Simulation summary

revPBE predicts that Cr in No. 229 has a theoretical VBM–CBM gap of 0.00 eV. In experiments on it, the band gap is 0 eV (a metal, no gap).

DFT (LDA) gives Ti3RuOs2 in P-3m1 a theoretical VBM–CBM gap of 0.00 eV.

GLLB-SC gives MgMoN2 in P63/mmc (-2% biaxial strain in the (0001) plane) a theoretical VBM–CBM gap of 1.61 eV.

DFT-HSE06 gives BN in Fmm2 a theoretical VBM–CBM gap of 4.72 eV. Experimentally, BN (h-BN, P63/mmc) has a band gap of 5.9 eV (approximate).

DFT-PBEsol gives CuAu-ordered Ga₀.₅Al₀.₅N (ε_biax = +0.5% in the (001) plane) a theoretical VBM–CBM gap of 2.76 eV.

PBE+D3 gives fluorite-type AuGa₂ (under 2.5 GPa pressure) a theoretical VBM–CBM gap of 0.00 eV. Experiment gives AuGa2 (CaF2 type, Fm-3m) at ambient pressure a band gap of 0 eV (a metal, no gap).

DFT-PBE predicts that W₂CSi in No. 187 has a theoretical VBM–CBM gap of 0.00 eV.

DFT-r2SCAN gives α-Sn in No. 227 (ε_biax = -3% in the (001) plane) a theoretical VBM–CBM gap of 0.00 eV. As measured, unstrained Sn (α (gray tin), Fd-3m) has a band gap of 0.0 eV (zero-gap).

GW (G0W0 from LDA) predicts that ordered In₀.₅Al₀.₅P in No. 115 has a theoretical VBM–CBM gap of 2.34 eV. As measured, In0.5Al0.5P (zincblende random alloy, F-43m) has a smallest direct gap of 2.6 eV (film, low-temperature optical absorption).

HSE06@PBE predicts that ordered K₀.₅Li₀.₅I in No. 123 has a theoretical VBM–CBM gap of 4.34 eV.

HSE06@PBE gives ZnTe ((111) in-plane biaxial strain of +1%, no out-of-plane cell relaxation) a theoretical VBM–CBM gap of 2.06 eV. Measurements on unstrained ZnTe (F-43m) find a band gap of 2.2 eV (approximate).

LAK gives ZrTaC₂ in No. 123 a theoretical VBM–CBM gap of 0.00 eV.

PBE0 predicts that LaYO₃ in No. 156 (under 6 GPa pressure) has a theoretical VBM–CBM gap of 6.39 eV.

HSE06@PBE gives B1 SrSe (shear strain of +6.75% between the [001] and [110] directions) a theoretical VBM–CBM gap of 2.91 eV. In experiments on unstrained SrSe (NaCl type, Fm-3m), the band gap is 3.81 eV (single crystal, 2 K, indirect, X conduction band to Γ valence band).

GW (G0W0 from PBE) predicts that ordered AlSb₀.₅As₀.₅ in No. 115 has a theoretical VBM–CBM gap of 1.26 eV.

DFT-PBEsol predicts that ordered In₀.₅Sc₀.₅N in No. 160 has a theoretical VBM–CBM gap of 1.26 eV.

DFT-PBE predicts that ordered Ge₀.₇₅Si₀.₂₅ in No. 115 ((001) in-plane biaxial strain of +3%, no out-of-plane cell relaxation) (remark: doubtful: the gap is so narrow that the bands may be crossed or inverted) has a theoretical VBM–CBM gap of 0.03 eV.

DFT-r2SCAN gives rock-salt SrS a theoretical VBM–CBM gap of 2.95 eV. Experimentally, it has a band gap of 4.1 eV.

DFT (LDA) predicts that HfZrC in No. 160 has a theoretical VBM–CBM gap of 0.00 eV.

DFT-PBE gives A15 Nb₃In a theoretical VBM–CBM gap of 0.00 eV. Experimentally, it has a band gap of 0 eV (a metal, no gap).

rSCAN predicts that Pd in Fm-3m (at 2 GPa) has a theoretical VBM–CBM gap of 0.00 eV. In the lab, Pd (Fm-3m) at ambient pressure shows a band gap of 0 eV (a metal, no gap).

DFT-PBEsol predicts that ZnSe in P63/mmc has a theoretical VBM–CBM gap of 0.00 eV. As measured, ZnSe (sphalerite, F-43m) has a band gap of 2.58 eV (at Γ).

DFT-r2SCAN predicts that α-Li₂O has a theoretical VBM–CBM gap of 5.75 eV. In experiments on Li2O (Fm-3m), the band gap is 8.0 eV (single crystal).

DFT-r2SCAN predicts that LiAg in No. 123 (SL with (m, n) = (3, 3)) has a theoretical VBM–CBM gap of 0.00 eV.

DFT-HSE06 gives VFeSb in No. 216 a theoretical VBM–CBM gap of 1.39 eV.

DFT (LDA) predicts that LiIrAl2 in Fm-3m has a theoretical VBM–CBM gap of 0.00 eV.

GW (G0W0 from LDA) gives GaAs (under 6 GPa pressure) a theoretical VBM–CBM gap of 1.64 eV. As measured, GaAs (zincblende, F-43m) at ambient pressure has a band gap of 1.42 eV (300 K, spectroscopic ellipsometry).

DFT (LDA) gives VFe2Al in Fm-3m a theoretical VBM–CBM gap of 0.00 eV.

HSE06@PBE gives zinc-blende CdS a theoretical VBM–CBM gap of 2.02 eV. Measurements on it find a band gap of 2.41 eV (cubic).

DFT-HSE06 predicts that zinc-blende AlP (shear strain of +3.6% between the [110] and [001] directions) has a theoretical VBM–CBM gap of 2.11 eV. Measurements on unstrained AlP (zinc blende, F-43m) find a band gap of 2.43 eV (298 K).

DFT-HSE06 gives zinc-blende ZnS in No. 216 (ε_biax = -3% in the (001) plane) a theoretical VBM–CBM gap of 3.51 eV. In experiments on ZnS (sphalerite, F-43m), the band gap is 3.8 eV (p-type).

PBE0@PBE gives cubic BAs in F-43m (-1.2% biaxial strain in the (001) plane) a theoretical VBM–CBM gap of 2.28 eV. Experimentally, unstrained BAs (zincblende, F-43m) has a band gap of 1.82 eV.